First-principles data

With DFT-LDA, we obtain for the scandium chloride Sc₇Cl₁₀ in C2/m, #12 a density of states within about 0.4 eV of the Fermi level of 0.608 states/eV per atom.

Calculations on the cadmium lead oxide Cd₃Pb₅O₈ in Imm2, #44 with PBE+D3(BJ) yield a formation energy of -0.98 eV per atom.

Calculations on Sn3STe2 in P3m1 (P3m1 order with 17% unlike pairs) with r²SCAN (remark: doubtful: it includes the strain energy of another functional's geometry) yield a formation energy of -0.29 eV per atom.

Calculations on a two-dimensional (2D) nanosheet of LaOBiS₂ with GGA-PBE yield an ionization potential of 5.29 eV.

Calculations on CrMoO6 in Amm2 (on the lattice of WMoO6) with rev-vdW-DF2 (remark: doubtful) yield a density of states within about 0.2 eV of the Fermi level of 0.158 states/eV per atom.

Calculations on the sodium iron oxide NaFeO₂ in R3̄m, #166 (no spin) with rev-vdW-DF2 (remark: doubtful) yield a density of states within about 0.4 eV of the Fermi level of 0.972 states/eV per atom.

With PET-OMat-S (machine-learned potential), we obtain for ordered Sn₀.₂Ge₀.₁Si₀.₇ in Cm, #8 a volume of 23.3 Å³ per atom.

With AM05, we obtain for PtLiSi in F-43m (+1% biaxial strain in the (001) plane) a volume of 15.5 Å³ per atom.

Calculations on the Ir-Rh-Co compound IrRh₂Co₃ in Cm, #8 (+2.25% shear strain between [010] and [001]) with DFT-LDA yield a net magnetic moment of 0.85 μB per atom.

With GGA-PBEsol, we obtain for the yttrium tantalum niobium oxide Y₂TaNbO₈ in C2, #5 (-2.4% biaxial strain in the (010) plane) a longest distance from Y to its first shell of neighbours of 2.439 Å and a strain normal to the (010) plane of 2.016 %.

With r2SCAN+D3(BJ), we obtain for HfSnSe₂Te₂ in Pm, #6 (-2.4% biaxial strain in the (100) plane) a longest distance from Te to its first shell of neighbours of 2.931 Å and a strain normal to the (100) plane of 1.625 %.

As measured, ZrN (Fm-3m) has a bulk modulus of 249 GPa (cubic rocksalt). With optB88-vdW, we obtain for cubic ZrN a bulk modulus of 254 GPa.

Experiment gives K (Im-3m) a volume of 72.23 Å³/atom (78 K, diffraction). With GGA-PBE, we obtain for K in Im3̄m, #229 (remark: doubtful) a volume of 72.0 Å³ per atom.

Calculations on the potassium lanthanum zirconium oxide KLaZr₂O₆ in I4̄2m, #121 with r2SCAN+rVV10 yield a hole mass (harmonic mean over directions) of 1.343 m_e.

Calculations on Mg₂SnSiO₆ in R3, #146 (-3% uniaxial strain along [0001]) with HSE06@PBE yield a theoretical band gap of 5.24 eV.

Calculations on the niobium molybdenum nitride Nb₇MoN₈ in Pmm2, #25 with GGA-PBE yield a volume of 10.6 Å³ per atom.

With r²SCAN, we obtain for Ta₃NbCN₃ in Cm, #8 (at 6 GPa) a longest distance from N to its first shell of neighbours of 2.098 Å and a change in volume of -2.343 %.

Calculations on Mg₂HgSeTe₂ in I4̄m2, #119 with PBEsol+D3 yield a volume of 30.9 Å³ per atom.

When TiYO3 (Pnma) at ambient pressure is measured, the ordered moment is 0.77 μB (powder, for Ti, low temperature, neutron diffraction). Calculations on the titanium yttrium oxide TiYO₃ in P3m1, #156 (at 5 GPa) with GGA-PBE yield a density of states within about 0.2 eV of the Fermi level of 0.388 states/eV per atom, a spin polarisation near the Fermi level of 94.30 % and a largest spin moment on one atom of 0.873 μB.

With PET-OMat-S (machine-learned potential), we obtain for In₃Al₂As₂Sb₃ in R3m, #160 (-1% biaxial strain in the (0001) plane) an energy relative to the unstrained cell of 1.826 meV/atom and a mean in-plane stress, positive in tension of -0.948 GPa.

With SevenNet-0 (machine-learned potential), we obtain for the magnesium manganese oxide MgMnO₃ in R3̄, #148 (remark: not the ground state) an elastic constant C44 of 58.46 GPa, a Poisson's ratio (Hill average) of 0.305, a longitudinal speed of sound in a polycrystal of 7.520 km/s, a transverse speed of sound in a polycrystal of 3.980 km/s and an elastic Debye temperature of 612.8 K.

Calculations on Sr₂PtTeO₆ in I4/m, #87 with HSE yield a theoretical band gap of 0.54 eV.

With Stillinger-Weber (force field), we obtain for ordered Hg₀.₂Zn₀.₈S in R3m, #160 (remark: without LO-TO splitting) a highest zone-center phonon frequency of 463 cm⁻¹.

With GGA-PBEsol, we obtain for the niobium carbide NbC in F4̄3m, #216 a density of states within about 0.2 eV of the Fermi level of 0.488 states/eV per atom and a mean Fermi velocity of 5.454 10⁵ m/s.